Simulation summary

Q: What does CHGNet 0.3.0+D3(BJ) (machine-learned potential) give for LaIBr2 (Cmc2_1, #36) (uniaxially strained by +2% along [100]) (remark: doubtful: it relaxed to a cell whose proportions differ from the given one's by over 8%)?
A: The energy relative to the unstrained cell is 0.724 meV/atom and the uniaxial stress, positive in tension is 0.377 GPa.

Q: What does GGA-PBEsol give for BiBa4Sb3O10 (P1, #1)?
A: The bulk modulus is 47 GPa.

Task: estimate the r²SCAN result for In3Ga2As4Bi (R3m, #160) (remark: without LO-TO splitting).
Answer: highest zone-center phonon 242 cm⁻¹

Q: What does EV93 give for CaPdF6 (Fm-3m) (on the lattice of SrPdF6)?
A: The calculated band gap is 2.02 eV.

Q: What does RPA@r²SCAN give for AlGa2InP4 (P3m1, #156)?
A: The formation energy is -0.52 eV per atom.

Q: What does GGA-PBEsol give for Mn2CSb (P6_3/mmc, #194) (keeping the Nb2CSb lattice)?
A: The magnetic moment is 1.22 μB per atom.

Task: estimate the r²SCAN+D3(BJ) result for Li2KRbSe2 (P4mm, #99) ((110) biaxial strain, ε∥ = +3%, ε⊥ = 0).
Answer: static dielectric constant 8.5

Task: estimate the HSE06 result for PtAu2 (C2/m) (+2.4% uniaxial strain along [100]) (remark: doubtful).
Answer: energy relative to the unstrained cell 1.661 meV/atom

Task: estimate the r²SCAN+D3(BJ) result for TiHfS4 (P-3m1, #164).
Answer: volume 20.8 Å³ per atom

Task: estimate the r²SCAN result for La2LiCuSi2 (P-6m2).
Answer: formation energy -0.62 eV per atom

Q: What does r²SCAN give for InAg2PdCo (P3m1, #156) (+2.4% (0001) biaxial strain)?
A: The strain normal to the (0001) plane is -2.005 %.

Q: What does LDA give for W2NbCN2 (Cm, #8)?
A: The density of states within about 0.2 eV of the Fermi level is 0.294 states/eV per atom.

Q: What does HSE06 give for Mg2SeTe (R-3m) (+0.5% uniaxial strain along [1-100]) (remark: without LO-TO splitting)?
A: The highest zone-center phonon is 307 cm⁻¹.

Q: What does r²SCAN give for Mg3BeTe4 (Cm, #8) (uniaxially strained by -1% along [010]) (remark: without LO-TO splitting)?
A: The highest zone-center phonon is 426 cm⁻¹.

Q: What does GGA-PBEsol give for B2AsP (P3m1) (2 + 2 superlattice)?
A: The calculated band gap is 0.78 eV.

Q: What does rMS-RPBEl give for CoNbSi (P4/nmm, #129)?
A: The volume is 13.4 Å³ per atom.

Task: estimate the PET-OMat-S (machine-learned potential) result for GaAl2BP4 (R3m) (remark: without LO-TO splitting).
Answer: highest zone-center phonon 715 cm⁻¹

Task: estimate the r²SCAN result for MoWTaP3 (R3, #146).
Answer: phonon-limited resistivity at 300 K 16.5 μΩ cm

Q: What does SOGGA11 give for GaScF6 (Fm-3m, #225)?
A: The volume is 16.1 Å³ per atom.

Task: estimate the r²SCAN result for Al2Cs2N2S (C2/m, #12).
Answer: mean distance from the N site to its 3 nearest neighbours 1.921 Å

Q: What does r²SCAN give for Hf2SrBaO6 (R3, #146) (at p = 2.5 GPa)?
A: The change in volume is -2.083 %.

Experimentally, MgSiAs2 (I-42d) has a band gap of 1.83 eV.
Q: What does PBE0@PBE give for chalcopyrite MgSiAs2 (I-42d)?
A: The calculated band gap is 2.37 eV.

Task: estimate the LDA result for A15 AuNb3.
Answer: density of states within about 0.2 eV of the Fermi level 1.481 states/eV per atom

Q: What does MACE-MPA-0 (machine-learned potential) give for LiSbAs2 (I-42d, #122)?
A: The shear modulus (Hill average) is 6.02 GPa, the Young's modulus (Hill average) is 17.12 GPa, the elastic constant C11 is 39.91 GPa, the elastic constant C12 is 33.83 GPa, the elastic constant C13 is 33.10 GPa and the elastic constant C33 is 55.90 GPa.